DFT results

Formula  Symmetry  Case  Method  Remark  Result  experimental value
HfSnPt2S8  P2/m  -  HSE06@PBE  -  theoretical direct band gap 1.955 eV  -
rock salt aluminum nitride  -  uniaxial strain ε = -2% along [110]  HSE12  -  theoretical direct band gap 8.090 eV; m_h* (harmonic average over directions) 0.557 m0; E_strain 6.574 meV/atom; σ (uniaxial, tension positive) -13.10 GPa  AlN (F-43m): smallest direct gap = 5.93 eV (film, spectroscopic ellipsometry)
Be3 Hg2 S1 Se4  R3m  -  r2SCAN  -  theoretical direct band gap 0.465 eV  -
CaPb2Hf3O9  Cmmm  at 4.5 GPa  HSE06  -  theoretical direct band gap 4.307 eV  -
Cd3Ga3Si2SbO14  P321  -  r²SCAN0  -  theoretical direct band gap 5.172 eV; median optical excitation energy 13.12 eV  -
Cd2SeTe  Cm  on the lattice of Sn2SeTe  rev-vdW-DF2  -  theoretical direct band gap 0.649 eV  -
Cd3 Mg4 S1 Se6  Cm  -  CAM-B3LYP  -  theoretical direct band gap 5.339 eV  -
C14H4Se12  P21  -  LDA  -  theoretical direct band gap 1.227 eV  -
barium calcium sulfide (BaCa3S4)  Cmmm  -  HSE06  -  theoretical direct band gap 3.244 eV  -
Mg4 Se2 Te3 Zn1  Cm  -  HSE06  -  theoretical direct band gap 2.511 eV  -
indium gallium aluminum arsenide (In4Ga3AlAs8)  P-4m2  -  r²SCAN0  -  theoretical direct band gap 1.690 eV; median optical excitation energy 5.475 eV  -
Hg1 S1 Se1 Zn1  P3m1  using the CdHgSSe cell parameters  MS-B86bl  -  theoretical direct band gap 0.173 eV  -
defect chalcopyrite mercury gallium selenide  -  uniaxial strain ε = +3% along [001]  PBEsol  -  theoretical direct band gap 0.907 eV  unstrained HgGa2Se4 (thiogallate, I-4): smallest direct gap = 1.95 eV (300 K, optical)
C6H14O5  C2  external pressure of 6 GPa  HSE06+D3(BJ)  -  theoretical direct band gap 7.952 eV; m_h* (harmonic average over directions) 1.723 m0  -
SnSi4C5  P3m1  -  evGW@r²SCAN  -  theoretical direct band gap 3.428 eV  -
S4 Se6 Sn3 Zr2  P3m1  -  HSE06+D3(BJ)  -  theoretical direct band gap 1.558 eV  -
N2 Si1  Pa-3  (001) in-plane biaxial strain of +1.2%  SCAN+rVV10  -  theoretical direct band gap 6.201 eV  -
HgMg4S5  I-4  -  LDA  -  theoretical direct band gap 2.211 eV  -
bismuth gallium tungsten oxide (BiGaWO6)  P312  -  r2SCAN  doubtful: two programs disagree under PBEsol  theoretical direct band gap 2.054 eV  -
Hf2 S5 Se3 Sn2  P3m1  -  LDA  -  theoretical direct band gap 1.119 eV  -
bismuth niobium oxide (Bi3NbO7)  C2221  -  GW (G0W0@r²SCAN)  -  theoretical direct band gap 3.037 eV  -
BaPb4Te5  Immm  -  SOGGA  -  theoretical direct band gap 1.203 eV  -
Pb2 Se1 Te1  -  2D slab  GW (G0W0@r²SCAN)  -  theoretical direct band gap 1.848 eV  -
C2N2Te3  Pnma  +1.2% biaxial strain in the (100) plane  HSE06+D3(BJ)  -  theoretical direct band gap 2.362 eV  -